HSE06 predicts that a nanosheet of BN (boron nitride) (P-6m2, no. 187) (3 layers) has a calculated band gap of 5.77 eV. In the lab, BN (P-6m2) shows an optical gap of 5.83 eV (film, 1 layer, UV-vis absorption).
LDA gives rutile vanadium(IV) oxide (100) (P42/mnm, no. 136) (9.1 Å film) (remark: doubtful: it includes the strain energy of another functional's geometry) a surface energy of 0.97 J/m².
LDA predicts that the (0001) surface of Mn3Ga (P63/mmc) (6.1 Å film) has a density of states within about 0.2 eV of the Fermi level of 1.359 states/eV per atom, a spin polarisation near the Fermi level of 15.25 % and a largest spin moment on one atom of 0.274 μB.
PBE gives WTiN2 (11-20) (P-6m2, no. 187) (4.3 Å film) (remark: doubtful: it includes the strain energy of another functional's geometry) a surface energy of 2.93 J/m².
LDA gives Sc(Cr) in rutile-type chromium(IV) oxide (1 in 8) (remark: doubtful: it includes the strain energy of another functional's geometry) a substitution energy of -2.68 eV.
LDA gives Cd2STe (R3m) a formation energy of -0.47 eV per atom.
PBEsol predicts that the (001) surface of TaNSe (P21/c) (8.4 Å film) has a density of states within about 0.2 eV of the Fermi level of 0.112 states/eV per atom.
HSE06@PBE predicts that neutral V(O) in cristobalite-type boron arsenate (30-atom cell) has a calculated widest gap near the Fermi level of 4.647 eV and a calculated gap between filled and empty levels of 4.647 eV.
PBE gives the (010) surface of NaLiH4N2 (Fdd2) (8.4 Å film) an ionization energy of 3.90 eV.
PBE0 predicts that neutral V(S) (site 1 of 4) in Sb4S4BrI3 (Pm, no. 6) (24-atom cell) has a calculated widest gap near the Fermi level of 2.763 eV and a calculated gap between filled and empty levels of 2.763 eV.
PBE predicts that the (0001) surface of Ru3Ga (P63/mmc) (6.5 Å film) has a work function of 4.74 eV.
PBE+D3(BJ) predicts that a neutral C interstitial in C5Si (P3m1) (under +0.75% of biaxial strain in the (0001) plane ({111} on the underlying cubic axes), 54-atom cell, Si-rich) (remark: doubtful: it includes the strain energy of another functional's geometry) has a formation energy of 4.71 eV.
PBE+D3(BJ) predicts that Mo2SSe2Te (P3m1, no. 156) has a calculated widest gap near the Fermi level of 0.241 eV and a calculated gap between filled and empty levels of 0.241 eV.
r2SCAN predicts that the (100) surface of Ti2SiGe3 (C2) (6.5 Å film) has a density of states within about 0.2 eV of the Fermi level of 0.608 states/eV per atom.
PBEsol predicts that K4CuAlF8 (C2/m) has a formation energy of -2.74 eV per atom.
PBE gives a nanosheet of Bi3Sb3Se2STe6 (remark: doubtful: it includes the strain energy of another functional's geometry) an energy of mixing from BiSbSeTe2 and BiSbSTe2 as such sheets of -0.130 meV/atom.
PBEsol gives Mo2WGeSi5 (Cm) a mean distance from W to its 10 nearest neighbours of 2.618 Å and a mean distance from Mo to its 10 nearest neighbours of 2.627 Å.
MACE-MPA-0 (machine-learned potential) predicts that Li4SiO4 (tetralithium silicate) (Cmcm, no. 63) has a formation energy of -2.47 eV per atom. Experiment gives Li4SiO4 (P21/m) a formation enthalpy of -543.2 kcal/mol (single crystal, 298 K).
PBE+D3(BJ) gives a neutral S vacancy (site 1 of 3) in SnSSe (P3m1) (36-atom cell, from the pure elements) a formation energy of 1.70 eV.
PW91 gives PdFeMnSi (110) (F-43m, no. 216) (4.1 Å film) a density of states within about 0.2 eV of the Fermi level of 0.822 states/eV per atom, a spin polarisation near the Fermi level of -7.27 % and a largest spin moment on one atom of 3.524 μB.
rigid-ion Morse (force field) predicts that Al4GeO8 (C2/m, no. 12) has a volume of 9.6 Å³ per atom.
PBEsol gives the (110) surface of MoN (I4/mmm) (6.0 Å film) a mean distance to the nearest neighbour of 2.006 Å, a distance between the film's outermost nuclei of 4.158 Å and a shortest distance between two atoms of 1.974 Å.
SCAN predicts that the (010) surface of Ta2O5 (tantalum(V) oxide) (Cmmm, no. 65) (19.5 Å film) has an ionization energy of 5.90 eV.
LDA predicts that Ga(Zn) (site 2 of 3) in Zn3Mg4O7 (R3m, no. 160) (11.1% Ga) has a calculated widest gap near the Fermi level of 1.597 eV and a calculated gap between filled and empty levels of 0.000 eV.